DFT results

Crystal; Symmetry; System; experimental value; Functional; Remark; Calculated lowest direct band-gap energy E_dir [eV]
tetragonal germania; -; -1% biaxial strain in the (001) plane; unstrained GeO2 (rutile, P42/mnm): band gap 4.68 eV (10 K, optical absorption); DFT-PBEsol; -; 1.541
Ba3CdF8; Pm, monoclinic; +2.4% uniaxial strain along [100]; -; HSE06@PBE; -; 6.979
Bi2Te3 (bismuth telluride); -; atomically thin sheet, -1% biaxial strain in its plane; -; DFT-PBE; -; 1.269
B6N5P; P-6m2, hexagonal; -; -; PBE0; -; 0.951
PbSiO3 (lead metasilicate); Pm-3m, cubic; +6.75% shear strain between [001] and [110]; -; hybrid DFT (HSE06); -; 4.235
BAlN2; P3m1, trigonal; -; -; B3LYP; -; 6.791
Mg2Cl3Br; P-6m2; -; -; GW (G0W0 from PBE); -; 5.647
SnSi7C8; R3m, rhombohedral; +2% uniaxial strain along [11-20]; -; PBEsol+D3(BJ); doubtful: the gap is so narrow that the bands may be crossed or inverted; 2.001
HfTiO4 (hafnium titanate); Pmn21, orthorhombic; +1.5% uniaxial strain along [010]; -; RPBE; -; 3.551
InGaP2; P3m1, trigonal; +3% shear strain between [11-20] and [1-100]; unstrained Ga0.5In0.5P (alloy, F-43m): band gap 1.9 eV (298 K, direct, random alloy (disordered Ga/In)); HSE06@PBE; -; 1.301
Pb2TiZrO6; P4/mmm; on the lattice of Pb2HfZrO6; -; DFT (r2SCAN); -; 2.718
ScAlN2; P-3m1; -; -; hybrid DFT (HSE06); -; 2.519